At the optB86b-vdW level, Sn2HfSe6 (C2/m) shows a computed E_gap (HOMO-LUMO) of 0.062 eV.

According to HSE06 hybrid DFT, the (11-20) face of Al5As4Sb (R3m) (8.2 Å film) has a computed band gap of 1.5 eV.

According to DFT (PBEsol), the (001) face of rock-salt sodium bromide (Fm-3m) (14.8 Å film) has an electron affinity (EA) of 2.2 eV. In the lab, NaBr (Fm-3m) shows an electron affinity of 0.4 eV (experimental parameter quoted from the review by Poole et al.).

According to SCAN, Al5Ni4Co (Cmmm) (remark: doubtful: it includes the strain energy of another functional's geometry) has an E_form of -0.8 eV/atom.

At the DFT (PBEsol) level, the (100) face of dimanganese antimonide (P4/nmm) (3.9 Å film) (remark: not the ground state; doubtful) shows a near-Fermi-level density of states (DOS, window half-width ≈ 0.2 eV) of 0.874 states/eV per atom and a spin polarization P close to the Fermi level of -43.98 %.

According to HSEsol, a neutral Al-on-Ga antisite in a sheet of InGa2Al3Te6 (36-atom cell) (remark: doubtful) has a VBM depth below vacuum of 5.6 eV.

At the r2SCAN meta-GGA level, the (010) face of AlGa4As5 (Cm) (4.0 Å film) (remark: doubtful: it includes the strain energy of another functional's geometry) shows a surface energy γ of 0.6 J/m2.

At the TPSS level, a Mo substitutional on vanadium in VZr3C4 (Pm-3m) (1 in 4) (remark: doubtful: it includes the strain energy of another functional's geometry) shows a ΔE_sub of 0.2 eV.

At the DFT (PBEsol) level, a neutral S-on-Te antisite defect in NbLi3S2Te2 (Cmm2) (32-atom cell) shows an average nearest-neighbor outward relaxation at the defect site of -0.293 angstrom and a max. displacement of host atoms of 0.350 angstrom.

At the DFT (PBEsol) level, AlInScN3 (Imm2) shows a V/N of 11 Å³/atom.

According to MACE-MPA-0 (machine-learned potential), the (11-20) face of SnSiGe2 (R3m) (8.4 Å film, hydrogen-capped) has a surface formation energy with respect to the bulk and H2 molecules of 0.202 J/m2.

According to DFT (PBEsol), the (010) face of calcium difluoride (Pnma) (7.3 Å film) has a VBM depth below vacuum of 7.8 eV. Experiment gives CaF2 (Fm-3m) an ionisation energy of 11.96 eV (printed as work function, counted from valence band top).

At the PET-OMat-S (machine-learned potential) level, Sn4PdNi3Zr4 (P-43m) shows a K0 of 121 GPa.

According to DFT-LDA, the (001) face of zirconium monogermanide (Fm-3m) (16.2 Å film) (remark: doubtful: it includes the strain energy of another functional's geometry) has a surface energy γ of 1.2 J/m2.

At the r2SCAN+D3(BJ) level, an ultrathin sheet of Pt2Sn2S7Se (Cm) (2 layers) (remark: doubtful) shows an electron affinity (EA) of 5.1 eV.

At the DFT-LDA level, an ultrathin sheet of Ti2N2ClBr (Pmm2) (2 layers) (remark: doubtful) shows a VBM depth below vacuum of 6.0 eV.

At the r2SCAN meta-GGA level, TiZrPbSrO6 (I-4) shows a largest normal-mode wavenumber at the simulation cell's Brillouin-zone center of 807.9 cm^-1.

According to PET-OMat-S (machine-learned potential), Al substituting for Si (next to 1 Si and 3 Sn) in Si2GeSn (P3m1) (1 in 18) has a ΔE_sub of 0.4 eV.

At the DFT (PBEsol) level, an ultrathin sheet of tungsten(IV) sulfide shows a VBM depth below vacuum of 5.7 eV.

According to DFT (PBEsol), Nb2Rh5Cu2Al5 (P4mm) has an a-axis length of 2.915 angstrom and a c lattice constant of 22.47 angstrom.

At the PET-OMat-S (machine-learned potential) level, chromium disulfide (I-42d) shows a V/N of 24 Å³/atom.

According to r2SCAN meta-GGA, the (0001) face of tin(IV) oxide (P3221) (8.5 Å film) has a VBM depth below vacuum of 7.9 eV. Measurements on SnO2 (rutile, P42/mnm) find an ionisation energy of 8.5 eV.

According to DFT (PBE), a neutral La vacancy defect in Rh3LaB2 (P6/mmm) (36-atom cell, from the pure elements) has an E_f of 2.6 eV.

According to revPBE, Ti4AlCN2 (P3m1) has a near-Fermi-level density of states (DOS, window half-width ≈ 0.4 eV) of 0.346 states/eV per atom.

At the DFT-LDA level, the (110) face of AgPAsI (Pmm2) (8.2 Å film) (remark: doubtful: it includes the strain energy of another functional's geometry) shows a surface energy γ of 0.1 J/m2.

At the DFT (PBEsol) level, a neutral O vacancy (site 3 of 4) in NbTi3O8 (P2/m) (24-atom cell) shows an average nearest-neighbor outward relaxation at the defect site of 0.267 angstrom and a max. displacement of host atoms of 0.440 angstrom.

According to DFT (PBE), the (110) face of Na2PS3 (C2/m) (11.1 Å film) has a computed Eg (direct) of 3.183 eV.

According to r2SCAN+SOC, a neutral C vacancy defect (next to 3 Ta and 3 Zr) in Ta2ZrC3 (P-3m1) (24-atom cell) has a near-Fermi-level density of states (DOS, window half-width ≈ 0.4 eV) of 0.295 states/eV per atom.

According to r2SCAN+D4, the (10-10) face of wurtzite mercury(II) sulfide (14.4 Å film) (remark: doubtful: it includes the strain energy of another functional's geometry) has a surface energy γ of 0.3 J/m2.

According to DFT (PBEsol), Au substituting for Mg in MgAl7 (R-3m) (1 in 4) has an a-axis length of 2.864 angstrom, a c lattice constant of 55.99 angstrom, a ⟨dNN⟩ (dopant site, 12-fold coordination) of 2.898 angstrom and a volume change per atom of -1.823 %.

According to DFT (PBE), a Bi substitutional on Te (site 4 of 4) in MoWTe4 (P-3m1) (4.17% Bi) has a computed largest spacing between adjacent energy levels near the Fermi level of 0.525 eV and a computed E_gap (HOMO-LUMO) of 0.000 eV.

According to DFT (PBE), the (0001) surface of NbMo2 (P-3m1) (5.6 Å film) has an average nearest-neighbor distance ⟨dNN⟩ of 2.547 angstrom, a geometric slab thickness excluding atomic radii of 4.073 angstrom and a shortest interatomic distance of 2.480 angstrom.